Calculated properties

r2SCAN meta-GGA run on monoclinic Cs2Hg(CO3)2 [C2/m, No. 12] finished: average volume per atom = 18.5 Å³ per atom
r2SCAN meta-GGA run on Y3Pd2CuAl3 [P-62m] finished: average volume per atom = 19.5 Å³ per atom
r2SCAN meta-GGA run on Mg2Pd5Sb2 [P4/mmm] finished: average volume per atom = 18.6 Å³ per atom
r2SCAN meta-GGA run on rhombohedral V2IrC [R-3m, No. 166] finished: average volume per atom = 11.4 Å³ per atom
r2SCAN meta-GGA run on monoclinic Tb2Te4O11 [C2/c, No. 15] finished: average volume per atom = 14.6 Å³ per atom; vs observed: volume = 14.54 Å³/atom (diffraction)
r2SCAN meta-GGA run on hexagonal Ag2BiV3S6 [P-62m, No. 189] finished: average volume per atom = 18.2 Å³ per atom
r2SCAN meta-GGA run on tetragonal Ta2NbRu [P4/mmm, No. 123] finished: average volume per atom = 16.6 Å³ per atom
r2SCAN meta-GGA run on La2ZnSn [P4/mmm] finished: average volume per atom = 28.9 Å³ per atom